DFT results

crystal & space group & system & theory & remark & result & measured \\
\hline
MgZn₅O₆ & No. 146 & neutral Zn-site vacancy (site 1 of 3), supercell of 24 atoms & PBEsol & - & average outward displacement of the defect's nearest neighbors 0.205 Å; maximum change in position of a host atom 0.218 Å & - \\
TiSn₂S₄Se₂ & No. 8 & - & vdW-DF & doubtful: it includes the strain energy of another functional's geometry & E_form -0.64 eV per atom & - \\
Ga₃Al₃As₅Sb & No. 156 & Sn incorporated on the Al sublattice (site 2 of 3), 1 out of 12 & LDA & doubtful: it includes the strain energy of another functional's geometry & substitutional energy 1.42 eV & - \\
HgGaAlO₄ & No. 160 & - & MACE-MPA-0 (machine-learned potential) & - & softest optical mode frequency at q = 0 (negative if unstable) 43.71 cm-1 & - \\
ZrSiO4 & I41/amd & (110) surface, 7.1 Å film & RPBE & - & valence band maximum below the vacuum level 7.54 eV & - \\
Zr₁₀AlGaSn₆ & No. 162 & - & r²SCAN & - & N(E) within ~0.4 eV of E_F 0.571 states/eV per atom & - \\
YSc2AlN4 & R3m & - & PBE & - & Hill-averaged shear modulus G_H 121.4 GPa; isotropic Young's modulus in the Voigt–Reuss–Hill (VRH) scheme 301.1 GPa; elastic stiffness c11 364.2 GPa; elastic stiffness c12 121.8 GPa; elastic stiffness c13 88.16 GPa & - \\
Cd₅Hg₂SeTe₆ & No. 44 & Bi incorporated on the Te sublattice (site 1 of 3), 1 out of 12 & r²SCAN & - & unit-cell parameter a 4.548 Å; cell parameter along the b axis 32.31 Å; lattice constant c 6.570 Å; average nearest-neighbor distance at the 4-coordinate dopant site 2.852 Å; atomic volume change ΔΩ/Ω_0 0.404 % & - \\
Ge₃Si₃N₈ & No. 174 & C incorporated on the N sublattice (next to 3 Ge), 1 out of 16 & PBEsol & - & total magnetic moment per cell 1 μ_B; maximum local spin moment 0.237 μ_B & - \\
SiGe & No. 166 & - & MS2 & - & calculated largest gap near E_F 0.610 eV; calculated HOMO-LUMO energy gap ΔE_HL 0.610 eV & Si0.5Ge0.5 (alloy, amorphous): optical gap = 1.43 eV (film, hydrogenated a-Si,Ge:H, about 50 at.% Ge, magnetron sputtered, Tauc plot) \\
Ga₃PAsSb & No. 156 & (112̄0)-oriented surface, film thickness 4.1 Å & PBEsol & - & E_vac − E_CBM 3.80 eV & - \\
CuMnO₂ & No. 12 & - & PBEsol & not the ground state & unit-cell parameter a 5.545 Å; cell parameter along the b axis 2.872 Å; lattice constant c 5.832 Å & a = 5.592, b = 2.883, c = 5.892 Å (on the paper's own axes) \\
HfO₂ & No. 137 & (100)-oriented surface, film thickness 19.7 Å & HSE06@PBE & - & E_vac − E_CBM 1.49 eV & HfO2 (phase not stated): electron affinity = 2.7 eV \\
Zn₂SSe & No. 160 & Sb incorporated on the S sublattice, 1 out of 7 & PBE+D3 & - & total magnetic moment per cell 1 μ_B; maximum local spin moment 0.510 μ_B & - \\
LiZnSb & No. 36 & In incorporated on the Zn sublattice, 1 out of 8 & PBEsol & - & unit-cell parameter a 4.594 Å; lattice constant c 7.087 Å; average nearest-neighbor distance at the 7-coordinate dopant site 2.954 Å; atomic volume change ΔΩ/Ω_0 3.395 % & - \\
SnSiGe2 & P3m1 & Ga substituting for Sn, 1 in 9 & LDA & doubtful: it includes the strain energy of another functional's geometry & substitutional energy -0.13 eV & - \\
hexagonal diamond Si & P63/mmc & (10-10) surface, 10.0 Å film, hydrogen-capped & PBEsol & - & calculated direct gap E_g,dir 0.727 eV & bulk Si (Fd-3m): smallest direct gap = 3.5 eV (approximate value) \\
PdTe₂ & - & film, in (101̄0) orientation,, approximately 10 Å thick, with S on the outermost Te sites & PBE & - & N(E) within ~0.2 eV of E_F 0.366 states/eV per atom & - \\
LiNbO3-type MgSiO₃ & - & (112̄0)-oriented surface, film thickness 4.9 Å & LDA & doubtful: it includes the strain energy of another functional's geometry & surface energy 1.56 J m-2 & - \\
Li₂Al₂SeS₃ & No. 6 & - & PBE & - & volume 21.3 Å^3/atom & - \\
Bi4O4I3Br & Pm & - & PBEsol & - & ε(0) 27.7 & - \\
HfTi₂SnO₈ & No. 44 & - & PBE & - & E_form -2.73 eV per atom & - \\
NbSn₂ & No. 70 & - & r²SCAN & - & N(E) within ~0.4 eV of E_F 0.481 states/eV per atom & - \\
α-SnO & - & freestanding sheet, 1-layer-thick film & LDA & - & cleavage energy 0.50 J m-2 & - \\